According to PBEsol, ZnS (P63mc) (+3% biaxial strain in the (0001) plane) has a volume per atom of 20.0 Å³ per atom. In the lab, unstrained ZnS (8-layer polytype, P63mc) shows a volume of 19.71 Å³/atom (diffraction).
According to AM05, cubic barium stannate has a volume per atom of 14.4 Å³ per atom. As measured, it has a volume of 13.87 Å³/atom (diffraction).
According to SevenNet-0 (machine-learned potential), BaY2CoO5 (Immm) has a volume per atom of 14.2 Å³ per atom. As measured, BaY2CoO5 (Pnma) has a volume of 13.78 Å³/atom (diffraction).
At the PBEsol level, Sn$_{2}$PbBaO$_{6}$ (P4/mmm) (-0.8% uniaxial strain along [110]) shows a volume per atom of 13.7 Å³ per atom.
According to SevenNet-l3i5 (machine-learned potential), GeSb$_{2}$Se$_{2}$Te$_{2}$ (R$\bar{3}$m) has a volume per atom of 28.1 Å³ per atom.
According to r2SCAN, AlYN$_{2}$ (R$\bar{3}$m) has a volume per atom of 11.4 Å³ per atom.
According to PBEsol, LiCa2Ga (Fm-3m) has a volume per atom of 25.5 Å³ per atom.
According to r2SCAN, SnBi (R-3m) has a volume per atom of 29.6 Å³ per atom.
At the PBE level, fcc copper shows a volume per atom of 12.1 Å³ per atom. Measurements on Cu (Fm-3m) find a volume of 11.58 Å³/atom (diffraction).
At the optB88-vdW level, LaIn2 (Imma) shows a volume per atom of 29.0 Å³ per atom.
According to PBEsol, body-centered cubic palladium has a volume per atom of 14.7 Å³ per atom. As measured, Pd (Fm-3m) has a volume of 14.71 Å³/atom (diffraction).
At the PET-OMat-S (machine-learned potential) level, ordered Ga$_{0.2}$Al$_{0.8}$As (R3m) shows a volume per atom of 23.6 Å³ per atom.
According to GFN1-xTB (tight binding), ordered GaP$_{0.5}$As$_{0.5}$ (Pm) (-1.2% biaxial strain in the (010) plane) has a volume per atom of 22.8 Å³ per atom.
At the PET-OMAD-S (machine-learned potential) level, ZnMg$_{5}$O$_{6}$ (C2/m) shows a volume per atom of 9.4 Å³ per atom.
According to PET-OMat-S (machine-learned potential), vanadium dioxide (I4$_{1}$/amd) has a volume per atom of 11.4 Å³ per atom. Measurements on VO2 (P21/c) find a volume of 9.79 Å³/atom (diffraction).
At the PBE+D3(BJ) level, PtZrP$_{2}$I$_{2}$ (Pm) shows a volume per atom of 23.3 Å³ per atom.